alpha-WCl6; r2SCAN+rVV10; theoretical least direct gap: 1.89 eV
orthorhombic perovskite SmFeO3; r2SCANh (remark: 4f levels left out); theoretical band gap: 3.06 eV; vs observed: optical gap 2.06 eV
L12 ErPt3; DFT (PBEsol); lattice constant a: 4.037 Å; vs observed: a = 4.05 Å (ordered Cu3Au type)
thortveitite-type Mn2P2O7; HSEsol; lattice constant a: 6.575 Å; lattice constant b: 8.511 Å; lattice constant c: 4.529 Å; cell angle β: 102.64 degrees; vs observed: a = 6.62, b = 8.578, c = 4.538 Å (powder, 296 K, X-ray diffraction, on the paper's own axes)